Simulation summary

optB88-vdW gives HgTe [F-43m, #216] a calculated bandgap of 0.00 eV. In experiments on it, the band gap is 0 eV (a semimetal, at an unstated temperature).
mTASK gives vaesite (NiS2) (at the r²SCAN equilibrium geometry) a calculated bandgap of 1.06 eV. Experiment gives NiS2 (Pa-3) a band gap of 0.3 eV (cubic pyrite, 300 K, optical studies).